Computed values

r2SCAN run on orthorhombic Ag4Zn2InGa [Cmmm] finished: unit-cell edge length a = 5.827 Å, lattice constant b = 7.905 Å, c = 5.917 Å, volumetric mass density = 9.099 g/cm³, mean nearest-neighbor separation = 2.857 Å, minimum first-shell distance around Zn = 2.847 Å
r2SCAN run on monoclinic K2HfCl2I4 [C2/m] finished: unit-cell edge length a = 12.97 Å, lattice constant b = 8.196 Å, c = 8.131 Å, volumetric mass density = 4.087 g/cm³, mean nearest-neighbor separation = 2.805 Å, angle β between the conventional lattice vectors a and c = 128.3 deg
HSE06 run on RbK5P2 [P3m1], +0.75% biaxial strain in the (0001) plane finished: unit-cell edge length a = 5.758 Å, c = 10.19 Å, volumetric mass density = 1.945 g/cm³, mean nearest-neighbor separation = 3.338 Å, minimum first-shell distance around K = 3.290 Å, first-shell K bond distance (max.) = 3.772 Å
HSE06 run on orthorhombic Sr2CdSb2 [Cmc2_1], ε_[001] = -0.5%, uniaxial finished: unit-cell edge length a = 4.773 Å, lattice constant b = 17.97 Å, c = 7.927 Å, volumetric mass density = 5.190 g/cm³, mean nearest-neighbor separation = 3.067 Å, minimum first-shell distance around Sb = 2.872 Å
r2SCAN run on In4SbPBi2 [I-4] finished: unit-cell edge length a = 6.498 Å, c = 12.91 Å, volumetric mass density = 6.277 g/cm³, mean nearest-neighbor separation = 2.704 Å, minimum first-shell distance around Sb = 2.831 Å, first-shell Sb bond distance (max.) = 2.831 Å
HSE06 run on Al7As5Sb2 [R3m], at 1.5 GPa finished: unit-cell edge length a = 4.088 Å, c = 70.19 Å, volumetric mass density = 3.957 g/cm³, mean nearest-neighbor separation = 2.477 Å, minimum first-shell distance around Al = 2.445 Å, first-shell Al bond distance (max.) = 2.638 Å
r2SCAN run on hexagonal Ag5Se [P-62m] finished: unit-cell edge length a = 5.125 Å, c = 4.768 Å, volumetric mass density = 9.466 g/cm³, mean nearest-neighbor separation = 2.923 Å
r2SCAN run on orthorhombic AlBAsSb [Pmm2], biaxially strained by -0.5% in the (001) plane finished: unit-cell edge length a = 3.791 Å, lattice constant b = 3.840 Å, c = 5.687 Å, volumetric mass density = 4.704 g/cm³, mean nearest-neighbor separation = 2.293 Å, minimum first-shell distance around As = 2.217 Å
r2SCAN run on tetragonal ZrZnGa2 [P4/mmm], under 1.5 GPa finished: unit-cell edge length a = 4.052 Å, c = 3.973 Å, volumetric mass density = 7.536 g/cm³, mean nearest-neighbor separation = 2.837 Å
r2SCAN run on monoclinic Ca3Cd2P4 [C2/m] finished: unit-cell edge length a = 15.35 Å, lattice constant b = 4.232 Å, c = 6.717 Å, volumetric mass density = 3.875 g/cm³, mean nearest-neighbor separation = 2.628 Å, angle β between the conventional lattice vectors a and c = 112.9 deg
r²SCAN+D3(BJ) run on beta-As2Te3 [R-3m], biaxially strained by +1.6% in the (0001) plane finished: unit-cell edge length a = 4.110 Å, c = 29.08 Å, volumetric mass density = 6.238 g/cm³, mean nearest-neighbor separation = 2.873 Å, minimum first-shell distance around Te = 2.844 Å, first-shell Te bond distance (max.) = 2.988 Å [expt.: unstrained As2Te3 (C2/m): density = 6 g/cm³ (300 K); unstrained As2Te3 (R-3m): a = 4.047, c = 29.492 Å (300 K, powder diffraction)]
r2SCAN run on rhombohedral Sn2SeS3 [R-3m] finished: unit-cell edge length a = 7.525 Å, c = 18.03 Å, volumetric mass density = 4.649 g/cm³, mean nearest-neighbor separation = 2.604 Å, minimum first-shell distance around Sn = 2.584 Å, first-shell Sn bond distance (max.) = 2.699 Å
HSE06 run on monoclinic MgBe2SeS2 [Cc], ε_[001] = +2.4%, uniaxial finished: unit-cell edge length a = 6.333 Å, lattice constant b = 11.12 Å, c = 6.493 Å, volumetric mass density = 2.856 g/cm³, mean nearest-neighbor separation = 2.180 Å, minimum first-shell distance around Mg = 2.417 Å
r2SCAN run on Ta2W3N5 [P-6m2] finished: unit-cell edge length a = 2.893 Å, c = 14.36 Å, volumetric mass density = 15.68 g/cm³, mean nearest-neighbor separation = 2.197 Å
rVV10 run on AsF4 [P1], at 1.5 GPa finished: unit-cell edge length a = 4.675 Å, lattice constant b = 4.660 Å, c = 6.634 Å, volumetric mass density = 3.826 g/cm³, mean nearest-neighbor separation = 1.773 Å, minimum first-shell distance around As = 1.740 Å
HSE06 run on open-framework Si (Si24) [Cmcm], biaxially strained by -0.5% in the (010) plane finished: unit-cell edge length a = 3.810 Å, lattice constant b = 10.71 Å, c = 12.62 Å, volumetric mass density = 2.173 g/cm³, mean nearest-neighbor separation = 2.338 Å, minimum first-shell distance around Si = 2.335 Å [expt.: Si (Cmcm): a = 3.818, b = 10.692, c = 12.637 Å (powder X-ray diffraction, on the paper's own axes); unstrained Si (Si24, Cmcm): density = 2.163 g/cm³]
r2SCAN run on orthorhombic GeTe2 [Fdd2], biaxially strained by +3% in the (001) plane finished: unit-cell edge length a = 13.98 Å, lattice constant b = 26.73 Å, c = 7.622 Å, volumetric mass density = 4.586 g/cm³, mean nearest-neighbor separation = 2.607 Å, minimum first-shell distance around Ge = 2.600 Å
r2SCAN run on orthorhombic Ca2RhNiZn [Imm2], under 3 GPa finished: unit-cell edge length a = 4.078 Å, lattice constant b = 8.542 Å, c = 5.374 Å, volumetric mass density = 5.449 g/cm³, mean nearest-neighbor separation = 2.641 Å, minimum first-shell distance around Ca = 2.895 Å
r2SCAN run on monoclinic MgZn3Te4 [Pm] finished: unit-cell edge length a = 7.203 Å, lattice constant b = 4.367 Å, c = 7.598 Å, volumetric mass density = 5.078 g/cm³, mean nearest-neighbor separation = 2.664 Å, angle β between the conventional lattice vectors a and c = 90.03 deg
PBEsol run on tetragonal AuIn5 [P4/mmm] finished: unit-cell edge length a = 3.257 Å, c = 13.42 Å, volumetric mass density = 8.995 g/cm³, mean nearest-neighbor separation = 3.107 Å
r2SCAN run on monoclinic ScCuSe2 [C2/m] finished: unit-cell edge length a = 14.29 Å, lattice constant b = 3.903 Å, c = 6.725 Å, volumetric mass density = 5.312 g/cm³, mean nearest-neighbor separation = 2.491 Å, angle β between the conventional lattice vectors a and c = 117.4 deg [expt.: ScCuSe2 (trigonal, P-3): density = 5.39 g/cm³ (X-ray)]
PBEsol run on HfNiP [P-6m2] finished: unit-cell edge length a = 3.721 Å, c = 3.528 Å, volumetric mass density = 10.53 g/cm³, mean nearest-neighbor separation = 2.359 Å
r2SCAN run on cubic YZrF6 [Fm-3m] finished: unit-cell edge length a = 8.570 Å, volumetric mass density = 3.104 g/cm³, mean nearest-neighbor separation = 2.109 Å, minimum first-shell distance around Zr = 2.098 Å, first-shell Zr bond distance (max.) = 2.098 Å
r2SCAN run on tetragonal In3BN2P2 [P-4m2], biaxially strained by +0.75% in the (001) plane finished: unit-cell edge length a = 3.580 Å, c = 10.55 Å, volumetric mass density = 5.468 g/cm³, mean nearest-neighbor separation = 2.139 Å, minimum first-shell distance around B = 2.079 Å, first-shell B bond distance (max.) = 2.079 Å
r2SCAN run on hexagonal Na2LiSb [P6_3/mmc] finished: unit-cell edge length a = 4.974 Å, c = 9.601 Å, volumetric mass density = 2.820 g/cm³, mean nearest-neighbor separation = 3.006 Å, average bond length from Na to its 11 closest atoms = 3.269 Å
r2SCAN run on SrNbNO2 [P4mm] finished: unit-cell edge length a = 3.934 Å, c = 4.537 Å, volumetric mass density = 5.357 g/cm³, mean nearest-neighbor separation = 2.050 Å, minimum first-shell distance around N = 1.800 Å, first-shell N bond distance (max.) = 1.800 Å
HSE06+D3 run on orthorhombic BFCl2 [Cmcm], under 3 GPa finished: unit-cell edge length a = 5.649 Å, lattice constant b = 5.096 Å, c = 10.34 Å, volumetric mass density = 2.249 g/cm³, mean nearest-neighbor separation = 1.521 Å, minimum first-shell distance around B = 1.319 Å
HSE06 run on tetragonal MgAlGaSnAs4 [I-4], under 4 GPa finished: unit-cell edge length a = 5.743 Å, c = 11.54 Å, volumetric mass density = 4.706 g/cm³, mean nearest-neighbor separation = 2.463 Å, minimum first-shell distance around Sn = 2.566 Å, first-shell Sn bond distance (max.) = 2.566 Å
r²SCAN+D3(BJ) run on triclinic PtS2Cl6 [P-1] finished: unit-cell edge length a = 4.943 Å, lattice constant b = 6.017 Å, c = 7.992 Å, volumetric mass density = 3.474 g/cm³, mean nearest-neighbor separation = 2.120 Å, minimum first-shell distance around Pt = 2.265 Å [expt.: a = 4.339, b = 6.821, c = 8.174 Å (on the paper's own axes)]
r2SCAN run on Ba2RuZnO6 [Fm-3m], +1% uniaxial strain along [111] (remark: not the ground state) finished: unit-cell edge length a = 8.081 Å, volumetric mass density = 6.760 g/cm³, mean nearest-neighbor separation = 2.131 Å, minimum first-shell distance around O = 1.929 Å, first-shell O bond distance (max.) = 2.111 Å, average transverse strain = -0.247 %
r2SCAN run on trigonal InGa5As3Sb3 [P3m1], biaxially strained by +2.4% in the (0001) plane finished: unit-cell edge length a = 4.334 Å, c = 20.47 Å, volumetric mass density = 5.255 g/cm³, mean nearest-neighbor separation = 2.577 Å, minimum first-shell distance around In = 2.648 Å, first-shell In bond distance (max.) = 2.655 Å
r2SCAN run on tetragonal KAuC2 [P4_2/mmc], biaxially strained by +2.4% in the (001) plane finished: unit-cell edge length a = 5.275 Å, c = 7.317 Å, volumetric mass density = 4.243 g/cm³, mean nearest-neighbor separation = 1.945 Å, minimum first-shell distance around C = 1.248 Å, first-shell C bond distance (max.) = 1.248 Å